First-principles data

HSE03 run on Bi3SbTe6 (Cm), sheet, 2 layers finished: calculated band gap = 0.7 eV
HSE06@PBE run on α-GeSe (Pnma), sheet, 3 layers finished: calculated band gap = 1.4 eV; vs observed: GeSe (Pnma): band gap = 1.26 eV (nanostructure, 4 layers, diffuse reflectance)
GGA-PBE run on zinc-blende SiGe (F-43m), (110) surface, 7.9 Å film, hydrogen-capped finished: calculated band gap = 1.3 eV; vs observed: Si0.5Ge0.5 (alloy, amorphous): optical gap = 1.45 eV (film, hydrogenated a-Si,Ge:H, about 50 at.% Ge, glow discharge, Tauc plot)
PW91 run on Li₃Al₂GaO₆ (P31m, no. 157), (101̄0) face, 9.3 Å thick film finished: calculated band gap = 2.0 eV
HSE06@PBE run on Ga₂AlSb₃ (P3m1, no. 156), (112̄0) face, 8.6 Å thick film finished: calculated band gap = 1.1 eV
GGA-PBEsol run on Cu2O (Pn-3m), (111) surface, 4.9 Å film finished: calculated band gap = 0.8 eV; vs observed: bulk Cu2O (Pn-3m): band gap = 2.1 eV (direct)
HSE06@PBE run on ordered Al₀.₄In₀.₂Ga₀.₄P₀.₆As₀.₄ (Cm, no. 8) finished: calculated band gap = 1.8 eV
HSE06@PBE run on 2H-SiC, (101̄0) face, H-terminated 8.0 Å slab finished: calculated band gap = 3.9 eV; vs observed: bulk SiC (2H, P63mc): band gap = 3.2 eV
PW91 run on Ti₂CrN₃ (Immm, no. 71), (010) face, 4.2 Å thick film finished: calculated band gap = 0.0 eV
HSE03 run on BiSbTe₃ (C2/m, no. 12), 2D sheet, layer count 2 finished: calculated band gap = 0.6 eV
optB88-vdW run on TiPdSi2 (Pmn21), (100) surface, 5.9 Å film finished: calculated band gap = 0.0 eV
rVV10 run on ordered AgBr₀.₂₅Cl₀.₂₅I₀.₅ (I4mm, no. 107) finished: calculated band gap = 0.8 eV
GGA-PBE run on alpha-CsPbI₃ (Pm3̄m, no. 221) finished: calculated band gap = 1.5 eV
GGA-PBE run on SrMg₂Bi₂ (P3̄m1, no. 164), (112̄0) face, 7.3 Å thick film finished: calculated band gap = 0.5 eV
r²SCAN run on WVSe₂S₂, 2D sheet finished: calculated band gap = 0.0 eV
HSE run on ordered Sn₀.₂₅Si₀.₇₅ (R3m, no. 160) finished: calculated band gap = 0.7 eV